Task: estimate the DFT (PBEsol) result for Mg₂Nb₂O₇ (C2/m).
Answer: mean atomic volume 13.5 Å3/atom

Q: What does LAK give for CsTlPb₂Cl₆ (R3)?
A: The calculated smallest direct gap is 3.410 eV.

Task: estimate the DFT (PBEsol) result for Zr₄AlC₂As (P6̄m2).
Answer: single-crystal elastic constant C33 244.7 GPa, single-crystal elastic constant C44 108.6 GPa, polycrystalline Poisson's ratio ν (Hill average) 0.252, longitudinal acoustic velocity (polycrystalline average) 6.488 km/s, transverse elastic wave velocity in the polycrystal 3.738 km/s and θD^el 485.2 K

Task: estimate the DFT (PBEsol) result for cristobalite-type boron phosphate.
Answer: compression modulus 56 GPa
In the lab, it shows a bulk modulus of 56 GPa (powder, high-pressure X-ray diffraction).

Task: estimate the DFT (r2SCAN) result for SrMg₅Bi₄ (P3̄m1) (remark: without LO-TO splitting).
Answer: top zone-centre optical mode 237 cm^-1

Task: estimate the DFT (PBEsol) result for InAlSb₂ (P4̄m2) (at 1 GPa).
Answer: mean atomic volume 31.0 Å3/atom

Q: What does PET-MAD-S 1.6+D3(BJ) (machine-learned potential) give for Ga₄TeS₃ (P3m1) (-2.25% biaxial strain in the (0001) plane, other dimensions held)?
A: The lowest zone-center optical phonon frequency (negative if imaginary) is 23.63 cm^-1.

Task: estimate the PET-OMAD-S (machine-learned potential) result for Au₂Ag (Immm).
Answer: compression modulus 140 GPa

Task: estimate the hybrid DFT (HSE06) result for Cs₃Au₂Cl₂Br₃ (I4/mmm).
Answer: reciprocal of the direction-averaged inverse hole effective mass 1.800 m₀

Q: What does SevenNet-l3i5 (machine-learned potential) give for Ti2N2O (I4/mmm)?
A: The single-crystal elastic constant C44 is 22.14 GPa, the polycrystalline Poisson's ratio ν (Hill average) is 0.420, the longitudinal acoustic velocity (polycrystalline average) is 8.265 km/s, the transverse elastic wave velocity in the polycrystal is 3.064 km/s and the θD^el is 425.8 K.

Task: estimate the DFT (r2SCAN) result for NbMo₂W (Ama2).
Answer: mean atomic volume 16.5 Å3/atom

Q: What does BEEF-vdW give for GaAl₃P₂Sb₂ (Cm)?
A: The mean atomic volume is 25.3 Å3/atom.

Q: What does PET-OMat-S (machine-learned potential) give for AgPbInS₃ (Cm)?
A: The mean atomic volume is 28.1 Å3/atom.

Q: What does hybrid DFT (HSE06) give for Mn₃Ru (Pm3̄m) (remark: doubtful)?
A: The calculated Eg is 0.00 eV.

Task: estimate the DFT (r2SCAN) result for YCo3B2 (P6/mmm) (at 20 GPa).
Answer: a-axis length 4.881 angstrom, unit-cell parameter c 2.871 angstrom, calculated density 8.054 g/cm3, mean nearest-neighbour (NN) spacing 2.146 angstrom, d_min(Co–first shell) 2.011 angstrom and longest Co–neighbour distance in the first coordination sphere 2.011 angstrom
Measurements on YCo3B2 (P6/mmm) at ambient pressure find a = 5.051, c = 3.035 Å (diffraction).

Task: estimate the DFT (r2SCAN) result for D022-TiGa3 (I4/mmm).
Answer: electronic DOS in a window of about ±0.2 eV centered on the Fermi energy 0.336 states/eV per atom and mean Fermi speed 5.993 10⁵ m/s

Q: What does DFT (PBEsol) give for Mg2CuInS4 (I-42m)?
A: The formation energy is -0.95 eV per atom.

Task: estimate the DFT (PBEsol) result for ScIrCu (Cmcm).
Answer: θD^el 304.9 K

Task: estimate the DFT (PBEsol) result for La₅YAu₄Zn₂ (I4mm).
Answer: electronic DOS in a window of about ±0.4 eV centered on the Fermi energy 0.886 states/eV per atom

Task: estimate the SevenNet-0 (machine-learned potential) result for LaHO₂ (P2₁/m).
Answer: formation energy -2.65 eV per atom

Task: estimate the r2SCAN+rVV10 result for SrZnS₂O₈ (P3̄m1).
Answer: formation energy -2.03 eV per atom

Q: What does hybrid DFT (HSE06) give for IrRhZnAl (F-43m) (-1.6% biaxial strain in the (110) plane)?
A: The lowest zone-center optical phonon frequency (negative if imaginary) is 187.5 cm^-1.

Q: What does WC give for HfTiZn2 (Fm-3m)?
A: The electronic DOS in a window of about ±0.2 eV centered on the Fermi energy is 0.327 states/eV per atom and the mean Fermi speed is 3.022 10⁵ m/s.

Task: estimate the hybrid DFT (HSE06) result for RbCdInBr₆ (P312).
Answer: calculated smallest direct gap 3.896 eV

Q: What does r2SCAN-L give for Be2SnSiAs4 (I-4)?
A: The mean atomic volume is 20.6 Å3/atom.

Task: estimate the hybrid DFT (HSE06) result for HgZn₃S₄ (Cm).
Answer: mean atomic volume 21.4 Å3/atom

Q: What does hybrid DFT (HSE06) give for SnPbSi2CGe3 (Cm)?
A: The mean atomic volume is 22.0 Å3/atom.

Q: What does DFT (r2SCAN) give for MgPbHgSnTe₄ (P2/m)?
A: The mean atomic volume is 30.6 Å3/atom.

Q: What does HISS give for TaNb₅ (Cmmm) (on the lattice of TaMo5)?
A: The lowest zone-center optical phonon frequency (negative if imaginary) is 143.8 cm^-1.

Task: estimate the optB86b-vdW result for CoAuIn3 (P3m1).
Answer: electronic DOS in a window of about ±0.2 eV centered on the Fermi energy 0.363 states/eV per atom

Q: What does DFT (r2SCAN) give for BeMg₃Te₄ (P4̄3m)?
A: The ε∞ (isotropic average) is 5.434, the orientationally averaged refractive index in the long-wavelength limit is 2.331 and the birefringence Δn (ne − no) is 0.000.

Q: What does DFT (PBEsol) give for CdB (R-3m)?
A: The mean atomic volume is 13.2 Å3/atom.